{"compound": "LiNbO3", "space_group": "Pca21", "system": "window: 120 400", "method": "r2SCAN", "differential Raman cross-section per unit volume of the most intense peak between 120 and 400 cm⁻¹ [10⁻⁹ per cm and steradian]": 599.5, "combined scattering efficiency of all Raman peaks from 120 to 400 cm⁻¹ (longitudinal optical phonons omitted) [10⁻⁹ per cm and steradian]": 4141.1, "peak area of the strongest Raman mode in the 120–400 cm⁻¹ region normalized to the area of the entire spectrum [%]": 9, "maximum phonon frequency ω_max at the Gamma point (no NAC) [cm-1]": 893, "experiment": "LiNbO3 (R-3): highest zone-centre phonon = 738 cm⁻¹ (powder, Raman scattering)"}